Experimentally, unstrained InBi (P4/nmm) has a volume of 29.88 Å³/atom (diffraction). GGA-PBEsol predicts that InBi (indium bismuthide) (Pmmn) (-3% equibiaxial strain in (001)) has a mean atomic volume of 29 Å3/atom. GGA-PBE predicts that WPt3 (I4/mmm) (-0.75% biaxial strain in the (001) plane) has a mean atomic volume of 15 Å3/atom. LDA predicts that BVCSi (R3m) has a mean atomic volume of 9 Å3/atom. Experimentally, unstrained MoN (P63mc) has a volume of 10.01 Å³/atom (diffraction). GGA-PBE predicts that δ2-molybdenum mononitride (uniaxial strain ∥ [0001]: +1.2%) has a mean atomic volume of 10 Å3/atom. r²SCAN gives ordered Ge0.375Si0.625 (Cm) (+1.5% equibiaxial strain in (100)) a mean atomic volume of 22 Å3/atom. Experiment gives unstrained YTaO4 (P2/c) a volume of 12.22 Å³/atom (diffraction). r²SCAN gives YTaO4 (yttrium tantalate) (I-4m2) (+2.4% equibiaxial strain in (001)) a mean atomic volume of 15 Å3/atom. GGA-PBE predicts that ordered Hf0.5Zr0.5SiO4 (I-4m2) (at 20 gigapascals) has a mean atomic volume of 10 Å3/atom. GGA-PBEsol predicts that D022 vanadium trialuminide (I4/mmm) has a mean atomic volume of 14 Å3/atom. In the lab, Te (P3121) shows a volume of 33.94 Å³/atom (diffraction). r2SCAN+D3(BJ) predicts that trigonal tellurium (P3121) has a mean atomic volume of 34 Å3/atom. Experiment gives Hg2TeO3 (Pma2) at ambient pressure a volume of 19.69 Å³/atom (diffraction). r2SCAN+D3(BJ) gives Hg2TeO3 (mercury(I) tellurite) (Pma2) (at 1.5 gigapascals) a mean atomic volume of 18 Å3/atom. When unstrained Na2MoO4 (Fd-3m) is measured, the volume is 13.50 Å³/atom (298 K, diffraction). PET-OMat-S (machine-learned potential) gives Na2MoO4 (sodium molybdate) (Fd-3m) (uniaxial strain ∥ [001]: +1%) a mean atomic volume of 14 Å3/atom. LDA gives YP2 (P6/mmm) a mean atomic volume of 18 Å3/atom. PBE+D3(BJ) gives ordered WHfSe3.5Te0.5 (P3m1) a mean atomic volume of 22 Å3/atom. GGA-PBEsol predicts that Si2CGe (Cm) has a mean atomic volume of 15 Å3/atom. rigid-ion Morse (force field) gives Ba2TiSnO6 (Pmm2) (+1% equibiaxial strain in (001)) (remark: doubtful) a mean atomic volume of 14 Å3/atom. PET-OMat-S (machine-learned potential) gives MnFe2Ni (P4mm) a mean atomic volume of 11 Å3/atom. rev-vdW-DF2 gives Sn2Ge2SeS2Te (Pm) (-0.8% uniaxial strain along [001]) a mean atomic volume of 26 Å3/atom. Measurements on GeO2 (P42/mnm) find a volume of 9.26 Å³/atom (diffraction). SevenNet-0+D3(BJ) (machine-learned potential) gives rutile germanium dioxide (P42/mnm) a mean atomic volume of 10 Å3/atom. r²SCAN predicts that ZrNbO4 (Pmmn) has a mean atomic volume of 11 Å3/atom. WC gives ordered Sn0.5Ge0.5O2 (Pmn21) a mean atomic volume of 11 Å3/atom. EAM (force field) gives ordered W0.875Mo0.125 (C2/m) a mean atomic volume of 16 Å3/atom. PET-OMat-S (machine-learned potential) gives Pb3HgSeTe3 (R3m) a mean atomic volume of 43 Å3/atom. GGA-PBEsol predicts that Al4PSb3 (Cmmm) has a mean atomic volume of 20 Å3/atom. GGA-PBEsol gives CaCdMo2O8 (I-4) (+0.5% equibiaxial strain in (100)) a mean atomic volume of 13 Å3/atom. In the lab, TiO2 (I41/amd) at ambient pressure shows a volume of 11.37 Å³/atom (298 K, diffraction). GGA-PBE predicts that anatase titanium dioxide (at 6 gigapascals) has a mean atomic volume of 11 Å3/atom. PBE+U predicts that Li2MnNb2O7 (I4/mmm) has a mean atomic volume of 12 Å3/atom. GGA-PBEsol gives GeSi2 (Cm) a mean atomic volume of 21 Å3/atom. GGA-PBEsol gives CdMg6Se3Te4 (R3m) a mean atomic volume of 30 Å3/atom. GGA-PBEsol gives ordered Ta0.75Nb0.25N (C2) a mean atomic volume of 11 Å3/atom. PET-MAD-S 1.6 (machine-learned potential) gives Sc2GaN3 (P-6m2) (P3m1 atomic arrangement with 33% mixed pairs) a mean atomic volume of 13 Å3/atom. In the lab, AlAs (F-43m) shows a volume of 22.67 Å³/atom (diffraction). GGA-PBE predicts that rock-salt aluminum arsenide has a mean atomic volume of 19 Å3/atom. LDA predicts that CdIn (P-6m2) has a mean atomic volume of 23 Å3/atom.